DFT results

formula & symmetry & system & functional & remark & result & expt. \\
\hline
In$_{2}$Ga$_{2}$AlAs$_{2}$P$_{3}$ & Cm & - & PBEsol+D3(BJ) & - & hole mass (harmonic mean over directions) 0.157 m_e & - \\
ilmenite-type magnesium metastannate & R-3 & (11-20) surface plane, thickness t = 10.7 Å & CHGNet 0.3.0 (machine-learned potential) & - & surface energy 1.17 J/m² & - \\
ferroelectric LiNbO3 & R3c & - & DFT-PBEsol & - & volume 10.5 Å³ per atom & volume = 10.62 Å³/atom (293 K, diffraction) \\
TaNbC$_{2}$ & R-3m & (010) surface plane, thickness t = 7.9 Å & DFT-PBE & doubtful: it includes the strain energy of another functional's geometry & surface energy 3.32 J/m² & - \\
CuTe$_{2}$Cl & P2$_{1}$/c & 2D sheet, 1-layer slab & PBE+D3(BJ) & - & cleavage energy 0.43 J/m² & - \\
CoCuAl & F-43m & (110) surface plane, thickness t = 7.9 Å & DFT (r2SCAN) & doubtful: it includes the strain energy of another functional's geometry & surface energy 0.90 J/m² & - \\
Cd$_{2}$SeTe & R3m & neutral tellurium-on-selenium antisite defect ($\mathrm{Te_{Se}}$), 28-atom host supercell, chemical potentials taken from the elemental phases & vdW-DF & doubtful: it includes the strain energy of another functional's geometry & formation energy 0.66 eV & - \\
Pb$_{2}$SnS$_{2}$Se & P3m1 & (11-20) surface plane, thickness t = 4.3 Å & MACE-MPA-0 (machine-learned potential) & - & surface energy 0.12 J/m² & - \\
cubic indium nitride & - & (110) surface plane, thickness t = 5.4 Å & MACE-MPA-0 (machine-learned potential) & - & surface energy 1.35 J/m² & - \\
Ta$_{2}$W$_{2}$GeSi$_{7}$ & Cm & - & DFT-PBE & - & density of states within about 0.4 eV of the Fermi level 0.234 states/eV per atom & - \\
rutile titanium dioxide & - & (001) surface plane, thickness t = 8.9 Å & HSEsol & - & electron affinity 3.49 eV & TiO2 (rutile, P42/mnm): electron affinity = 4 eV (single crystal, vacuum-reduced n-type, derived using Au work function 4.9 eV, Au Schottky barrier height) \\
bromellite (beryllium oxide) & - & lithium incorporated on the beryllium sublattice ($\mathrm{Li_{Be}}$), doped with 12.5% lithium and biaxially strained by +2.4% in the (0001) plane & B3LYP & - & calculated widest gap near the Fermi level 7.984 eV; calculated gap between filled and empty levels 0.000 eV; net spin moment of the cell 1 μB; largest spin moment on one atom 0.237 μB & undoped BeO (P63mc): band gap = 10.5 eV \\
SnGe2Si5 & Amm2 & - & DFT-PBEsol & - & volume 22.3 Å³ per atom & - \\
HfSnS2Se2 & - & sheet & rev-vdW-DF2 & doubtful & work function 6.44 eV & - \\
Mn2AlAs & P21 & (100) surface, 4.7 Å film & DFT (r2SCAN) & - & work function 4.22 eV & - \\
Cu2GaInO4 & P-3m1 & (11-20) surface, 4.7 Å film & DFT-PBEsol & - & mean distance to the nearest neighbour 1.863 Å; distance between the film's outermost nuclei 3.296 Å; shortest distance between two atoms 1.798 Å & - \\